compound  space group  system  functional  remark  result  measured
C₃₂H₂₆P₂O₄  P1̄  -  DSH  -  calculated electronic band gap 2.37 eV  -
CoPt2Zn  P4mm  -  r²SCAN  -  cell volume per atom 13.8 A^3/atom  -
Pt₄CoCu₅  C2/m  -  SevenNet-l3i5 (machine-learned potential)  without LO-TO splitting  highest Γ-point phonon frequency 224 cm-1  -
Ta₃HfO₈  Pmmm  -  r²SCAN  doubtful: the cells may differ in a second way, such as a distortion that only some of them made, so their differences needn't come from the stated change  mean density of states in a window of roughly ±0.4 eV centred on E_F 0.903 states/eV per atom  -
GeO₂  C2/m  -  r²SCAN  -  cell volume per atom 9.8 A^3/atom  GeO2 (P42/mnm): volume = 9.20 Å³/atom (diffraction)
Au3NbS3Se  R3m  on the lattice of Ag3NbS3Se  PET-OMat-S (machine-learned potential)  -  VRH shear modulus G 15.78 GPa; Young's modulus (Voigt–Reuss–Hill average) 40.19 GPa; stiffness matrix element C11 49.51 GPa; stiffness matrix element C12 18.14 GPa; stiffness matrix element C13 21.05 GPa; stiffness matrix element C33 46.22 GPa  -
Y₄Ni₄Ga  C2/m  -  PBEsol  -  cell volume per atom 18.6 A^3/atom  -
Fe₂PtPdNi₄  Pmm2  -  PBEsol  -  mean density of states in a window of roughly ±0.2 eV centred on E_F 0.822 states/eV per atom; DOS spin polarization near E_F -61.17 %; maximum local spin moment 2.999 μ_B  -
YTiTaO₆  P4₂nm  -  HSE06  -  calculated min. direct gap 3.819 eV  -
Ni₄Au₂CuAgPb₈  C2/m  -  optB88-vdW  -  calculated electronic band gap 0.00 eV  -
C₁₀H₆Cl₂N₂S₂  P1̄  -  PET-OMAD-S+D3(BJ) (machine-learned potential)  -  cell volume per atom 11.8 A^3/atom  volume = 12.72 Å³/atom (153 K, diffraction)
Sc3GaAl2N6  Cm  -1.6% uniaxial strain along [001]  r²SCAN  -  hole eff. mass (directional harmonic avg.) 0.616 m₀; strain energy 2.653 meV per atom; applied uniaxial stress (σ > 0 for tension) -4.115 GPa  -
Li2MgI4  Cmmm  -  TM  doubtful  hole eff. mass (directional harmonic avg.) 0.697 m₀  -
Sc₂CdS₄ thiospinel  -  -  revTPSS  -  calculated min. direct gap 1.061 eV  optical gap = 2.3 eV (spinel, optical absorption)
Mn₃Ni₂IrSi₆  C2/m  -  SevenNet-0 (machine-learned potential)  -  heat of formation -0.40 eV atom⁻¹  -
ordered NiS₀.₅Se₀.₅  I4̄m2  -  PET-OMat-S (machine-learned potential)  -  heat of formation -0.24 eV atom⁻¹  -
TaS₂  R3̄m  pressure: 2 GPa  MGGAC  -  calculated electronic band gap 0.00 eV  -
H₈TiN₂F₆  P3̄m1  -  r2SCAN+D3(BJ)  -  calculated electronic band gap 5.47 eV  -
NpCo₂Ge₂  I4/mmm  -  r²SCAN  doubtful: the cell isn't fully relaxed  cell volume per atom 15.8 A^3/atom  -
Fe₄Ni₅  I4/mmm  -  HSE06  doubtful: it relaxed to a cell whose proportions differ from the given one's by over 8%  calculated electronic band gap 0.00 eV  -
ordered Si₀.₅Ge₀.₅S₂  I4̄  -2% (100) biaxial strain  PBEsol  -  strain energy 4.690 meV per atom; average in-plane stress (tensile positive) -1.459 GPa  -
InAs₇O₁₂  P1  -  HSE06+D3(BJ)  doubtful  hole eff. mass (directional harmonic avg.) 2.471 m₀  -
Cr₃CP  Cmcm  -  SevenNet-0 (machine-learned potential)  -  heat of formation -0.36 eV atom⁻¹  -
ordered In₀.₇₅Al₀.₂₅As  R3̄m  with the lattice vectors of In₃AlP₄  LDA  doubtful  mean density of states in a window of roughly ±0.2 eV centred on E_F 0.442 states/eV per atom  -
Zr₂FeSi₂  C2/m  -  HSE03  -  cell volume per atom 15.8 A^3/atom  -
SiSb4Se7  P-3m1  on the lattice of SiBi4Se7  PBE0-1/3+SOC  -  calculated min. direct gap 1.183 eV  -
Au₂InBi  P4/mmm  uniaxial [100] strain of -1.5%  vdW-DF-C09  -  calculated electronic band gap 0.00 eV  -
Ti₅CrN₆  C2/m  -  PBEsol  not the ground state  mean density of states in a window of roughly ±0.4 eV centred on E_F 0.499 states/eV per atom; DOS spin polarization near E_F 14.41 %; maximum local spin moment 1.750 μ_B  -
RhIn₃  P4₂/mnm  +2.25% (110) biaxial strain  MS-B86bl  -  mean density of states in a window of roughly ±0.4 eV centred on E_F 0.354 states/eV per atom  -
LiY2RuO6  P21/c  on the lattice of LiLa2RuO6  PBEsol  -  magnetization M 0.30 μB per atom  -
CuIn₅  P4/mmm  -4.5% (100) biaxial strain  r2SCAN+D3(BJ)-ATM  -  cell volume per atom 22.2 A^3/atom  -
AgAlSe₂  P4̄m2  -  HSE06  -  cell volume per atom 24.7 A^3/atom  AgAlSe2 (I-42d): volume = 23.83 Å³/atom (diffraction)